Calculated properties

We ran DFT (LDA) on a neutral Ca vacancy in CdCaO2 in P-4m2 (32-atom cell) and found that its calculated maximum gap around the Fermi energy is 1.307 eV and its calculated ε(lowest unoccupied) − ε(highest occupied) is 0.000 eV. Measurements on undoped Cd0.5Ca0.5O (alloy, Fm-3m) find an optical gap of 2.83 eV.

We ran DFT-PBEsol on monoclinic Ge1 Mg2 O6 Si1 in Cm and found that its calculated maximum gap around the Fermi energy is 3.150 eV and its calculated ε(lowest unoccupied) − ε(highest occupied) is 3.150 eV.

When vacancy-ordered double perovskite Cs$_{2}$PbCl$_{6}$ is calculated with r²SCAN+D3(BJ), the calculated maximum gap around the Fermi energy is 4.335 eV and the calculated ε(lowest unoccupied) − ε(highest occupied) is 1.635 eV.

We ran hybrid DFT (HSE06) on a lead atom occupying an aluminum lattice site in rhombohedral Al1 Ga1 O3 in R3c (1 of 8 replaced) and found that its calculated maximum gap around the Fermi energy is 2.458 eV, its calculated ε(lowest unoccupied) − ε(highest occupied) is 0.959 eV, its net spin magnetization integrated over the cell is 1 μB and its max. atomic spin moment m$_{s}$ is 0.148 μB. Experimentally, Al1 Ga1 O3 (alloy, R-3c) has a band gap of 6.45 eV (film, XPS energy-loss onset).

We ran revTPSS on InAl2P3 in P3m1 (under -2.4% of biaxial strain in the (0001) plane ({111} on the underlying cubic axes)) and found that its calculated maximum gap around the Fermi energy is 0.921 eV and its calculated ε(lowest unoccupied) − ε(highest occupied) is 0.921 eV.

When a neutral vacancy on the aluminum sublattice (site 3 of 3) in monoclinic Al3 Ga2 N6 Y1 in Cm (36-atom host supercell) is calculated with DFT (LDA), the calculated maximum gap around the Fermi energy is 1.615 eV and the calculated ε(lowest unoccupied) − ε(highest occupied) is 0.018 eV.

When a neutral Zn vacancy in HgZnSe2 in R3m (28-atom cell) is calculated with rSCAN, the calculated maximum gap around the Fermi energy is 0.537 eV and the calculated ε(lowest unoccupied) − ε(highest occupied) is 0.000 eV.

We ran DFT (LDA) on tetragonal Ni1 P4 Si3 in I-42m and found that its calculated maximum gap around the Fermi energy is 0.262 eV and its calculated ε(lowest unoccupied) − ε(highest occupied) is 0.262 eV.

We ran DFT-PBE on a sulfur atom occupying a nitrogen lattice site in orthorhombic B1 C2 N1 in P222$_{1}$ (12.5% S-doped) and found that its calculated maximum gap around the Fermi energy is 1.566 eV and its calculated ε(lowest unoccupied) − ε(highest occupied) is 0.000 eV. Measurements on undoped B1 C2 N1 (phase not stated) find a band gap of 2.0 eV.

We ran vdW-DF-cx on a neutral vacancy on the lead sublattice (site 1 of 2) in hexagonal I2 Pb1 in P6$_{3}$mc (36-atom host supercell) and found that its calculated maximum gap around the Fermi energy is 2.056 eV and its calculated ε(lowest unoccupied) − ε(highest occupied) is 0.000 eV. As measured, undoped I2 Pb1 (4-layer polytype, P63mc) has a band gap of 2.54 eV (1.5 K).

We ran hybrid DFT (HSE06) on N substituting for O (next to 1 W) in WO3 in P-421m (8.33% N) and found that its calculated maximum gap around the Fermi energy is 0.946 eV, its calculated ε(lowest unoccupied) − ε(highest occupied) is 0.946 eV, its net spin magnetization integrated over the cell is 1 μB and its max. atomic spin moment m$_{s}$ is 0.550 μB. Experiment gives undoped WO3 (P21/c) a band gap of 2.7 eV (indirect).

When a neutral antimony-on-scandium antisite defect in half-Heusler ScNiSb (48-atom host supercell) is calculated with DFT-PBE, the calculated maximum gap around the Fermi energy is 0.282 eV and the calculated ε(lowest unoccupied) − ε(highest occupied) is 0.282 eV. Experiment gives undoped ScNiSb (F-43m) a band gap of 0.38 eV (Arrhenius fit of resistivity).

We ran SCAN on a neutral vacancy on the oxygen sublattice (site 2 of 4) in orthorhombic LaTaO$_{4}$ (24-atom host supercell) and found that its calculated maximum gap around the Fermi energy is 2.934 eV and its calculated ε(lowest unoccupied) − ε(highest occupied) is 0.622 eV.

We ran DFT-PBEsol on a cadmium atom occupying an indium lattice site in rhombohedral Ga1 In1 O3 in R3c (1 of 8 replaced) and found that its calculated maximum gap around the Fermi energy is 1.520 eV and its calculated ε(lowest unoccupied) − ε(highest occupied) is 0.000 eV. Experiment gives undoped Ga1 In1 O3 (β-Ga2O3 type, C2/m) a band gap of 3.3 eV (approximate).

When B substituting for C (site 3 of 5) in 15R-SiC in R3m (1 in 20) is calculated with GFN1-xTB (tight binding), the calculated maximum gap around the Fermi energy is 1.720 eV and the calculated ε(lowest unoccupied) − ε(highest occupied) is 0.000 eV. Measurements on undoped SiC (15R, R3m) find a band gap of 3.0 eV (indirect).

When a neutral interstitial lithium atom in triclinic ordered Zr$_{0.25}$Ti$_{0.75}$O$_{2}$ in P1 (24-atom host supercell) is calculated with DFT-PBE, the calculated maximum gap around the Fermi energy is 2.512 eV and the calculated ε(lowest unoccupied) − ε(highest occupied) is 0.000 eV.